MnFe (Pm$\bar{3}$m), -3% uniaxial strain along [111]
functional: DFT-LDA
calculated VBM–CBM gap: 0.00 eV

α-silicon nitride (P31c)
functional: HSE06@PBE
calculated VBM–CBM gap: 6.13 eV
observed: optical gap 5.6 eV (powder, diffuse reflectance edge)

WVO$_4$ (P2$_1$/c), spins alternating (001) planes
functional: r2SCAN meta-GGA
calculated VBM–CBM gap: 0.00 eV

Ga7P5As2 (R3m), +3% biaxial strain in the (10-10) plane, other dimensions held
functional: HSE06 hybrid DFT
calculated VBM–CBM gap: 1.29 eV